Simulation summary

Formula	Space group	Case	Functional	Remark	Result	measured
GeScInSe4	I-4m2	-3% uniaxial strain along [001], other dimensions held	GGA-PBEsol	-	density of electronic states g(E) within roughly 0.2 eV on either side of the Fermi level 0.191 states/eV per atom; strain energy per atom 8.687 meV/atom; applied uniaxial stress (σ > 0 for tension) -4.035 GPa	-
Mo2RhNiAl4	R-3m, No. 166	at 8 GPa	LDA	-	density of electronic states g(E) within roughly 0.2 eV on either side of the Fermi level 1.024 states/eV per atom	-
bismuth vanadate	P-4m2, No. 115	-	GGA-PBE	-	density of electronic states g(E) within roughly 0.2 eV on either side of the Fermi level 0.312 states/eV per atom	-
La2CoZrO6	Fm-3m, No. 225	-	BLYP	not the ground state	density of electronic states g(E) within roughly 0.2 eV on either side of the Fermi level 0.328 states/eV per atom; spin polarization near E_F 86.93 %; highest spin magnetic moment among all atomic sites 0.940 μ_B	-
PtNi3Al4	P4/mmm, No. 123	-4.5% [110] uniaxial strain, lateral dimensions fixed	GGA-PBEsol	-	density of electronic states g(E) within roughly 0.2 eV on either side of the Fermi level 0.409 states/eV per atom; strain energy per atom 27.52 meV/atom; applied uniaxial stress (σ > 0 for tension) -15.86 GPa	-
SnWSe4	P2/m, No. 10	-	LDA (VWN)	-	density of electronic states g(E) within roughly 0.2 eV on either side of the Fermi level 0.399 states/eV per atom	-
YBaCuFeO5	P4mm, No. 99	-	GGA-PBEsol	-	density of electronic states g(E) within roughly 0.2 eV on either side of the Fermi level 0.249 states/eV per atom; spin polarization near E_F -10.69 %; highest spin magnetic moment among all atomic sites 3.464 μ_B	-
PbRhAs2	R3m, No. 160	at 4 GPa	r²SCAN	-	density of electronic states g(E) within roughly 0.2 eV on either side of the Fermi level 0.531 states/eV per atom; average band velocity magnitude at E_F 6.217 10⁵ m/s	-
NiSe	P42/mmc	-	LDA+SOC	doubtful: the average over energy may be far from the value at the Fermi level itself, and can even change the other way	density of electronic states g(E) within roughly 0.2 eV on either side of the Fermi level 0.717 states/eV per atom	-
D022-TiGa3	-	-	GGA-PBE	-	density of electronic states g(E) within roughly 0.2 eV on either side of the Fermi level 0.355 states/eV per atom; average band velocity magnitude at E_F 5.553 10⁵ m/s	-
Hf4AuCu	C2/m, No. 12	(001) in-plane biaxial strain of -2%	GGA-PBE	-	density of electronic states g(E) within roughly 0.2 eV on either side of the Fermi level 0.487 states/eV per atom; strain energy per atom 9.875 meV/atom; mean in-plane stress σ_∥ (positive = tensile) -4.052 GPa	-
LaCuZn	Imm2, No. 44	same cell size and shape as CeCuZn	LDA	-	density of electronic states g(E) within roughly 0.2 eV on either side of the Fermi level 0.610 states/eV per atom	-
CuCd4As3	P-6m2, No. 187	at 1 GPa	GGA-PBEsol	-	density of electronic states g(E) within roughly 0.2 eV on either side of the Fermi level 0.333 states/eV per atom	-
β-brass (CuZn)	-	-	LDA	-	density of electronic states g(E) within roughly 0.2 eV on either side of the Fermi level 0.236 states/eV per atom; average band velocity magnitude at E_F 13.15 10⁵ m/s; arithmetic mean of the Voigt and Reuss shear moduli 40.43 GPa; E_Hill 111.5 GPa; C11 163.1 GPa; C12 149.8 GPa	shear modulus = 36.9 GPa (298 K, Hill average of single-crystal elastic constants, ultrasonic), C11 = 129.1 GPa (experiment), C12 = 109.7 GPa (experiment); CuZn (bcc): Young's modulus = 98.067 GPa (polycrystal)
Hf3TaS6Se2	-	nanosheet, biaxial strain ε_∥ = +6%	PBE+rVV10L	-	density of electronic states g(E) within roughly 0.2 eV on either side of the Fermi level 0.426 states/eV per atom	-
Ba2FeNbO6	P4/mmm	+2.4% uniaxial strain along [001]	AM05+U	not the ground state	density of electronic states g(E) within roughly 0.2 eV on either side of the Fermi level 0.043 states/eV per atom; spin polarization near E_F 29.62 %; highest spin magnetic moment among all atomic sites 4.250 μ_B	-